In experiments on LiH2IO (Pm-3m), the formation enthalpy is -590.5 kJ/mol (powder, 298.15 K, National Bureau of Standards evaluation of thermochemical measurements).
Task: estimate the r²SCAN+rVV10 result for LiI·H2O (Pmma).
Answer: E$_{f}$ -1.23 eV/atom

Q: What does r²SCAN+rVV10 give for NaAlP$_{2}$S$_{6}$ (P$\bar{3}$1c)?
A: The E$_{f}$ is -0.75 eV/atom.

Q: What does DFT (r2SCAN) give for TbRh₂In (Fm3̄m)?
A: The E$_{f}$ is -0.83 eV/atom.

Q: What does DFT (r2SCAN) give for BiFeO$_{4}$ (Cmmm)?
A: The E$_{f}$ is -1.18 eV/atom.

Task: estimate the hybrid DFT (HSE06) result for strontium metaniobate (SrNb$_{2}$O$_{6}$) (P$\bar{3}$).
Answer: E$_{f}$ -2.96 eV/atom

Q: What does DFT (r2SCAN) give for InTaO3 (R-3)?
A: The E$_{f}$ is -2.43 eV/atom.

Q: What does DFT (r2SCAN) give for TaReO$_{6}$ (R3)?
A: The E$_{f}$ is -2.26 eV/atom.

Task: estimate the DFT (r2SCAN) result for cesium hexafluoroantimonate (CsSbF$_{6}$) (R$\bar{3}$).
Answer: E$_{f}$ -2.80 eV/atom

Task: estimate the DFT (PBEsol) result for Zr$_{5}$Pb$_{3}$Sb (P6$_{3}$/mcm).
Answer: E$_{f}$ -0.47 eV/atom

As measured, Na2Ti6O13 (C2/m) has a formation enthalpy of -6320 kJ/mol, or -3.12 eV/atom (powder, 298.15 K, hydrofluoric acid solution calorimetry).
Q: What does hybrid DFT (HSE06) give for Na2Ti6O13 (C2/m)?
A: The E$_{f}$ is -3.04 eV/atom.

Q: What does DFT (r2SCAN) give for PbBOF3 (P21)?
A: The E$_{f}$ is -2.71 eV/atom.

Q: What does DFT (r2SCAN) give for ThPaPt$_{2}$ (P2$_{1}$/c)?
A: The E$_{f}$ is -1.11 eV/atom.

Q: What does r²SCAN+rVV10 give for scandium sesquichloride (Sc$_{2}$Cl$_{3}$) (C2/m)?
A: The E$_{f}$ is -2.08 eV/atom.

As measured, K2O2 (Cmce) has a formation enthalpy of -494.1 kJ/mol (298.15 K).
Q: What does DFT (r2SCAN) give for potassium peroxide (K$_{2}$O$_{2}$) (Immm)?
A: The E$_{f}$ is -1.18 eV/atom.

Q: What does r²SCAN+rVV10 give for BaMgPBr (P3m1)?
A: The E$_{f}$ is -1.49 eV/atom.

Task: estimate the HSE06+D3 result for In$_{3}$SeCl$_{7}$ (P3m1).
Answer: E$_{f}$ -1.21 eV/atom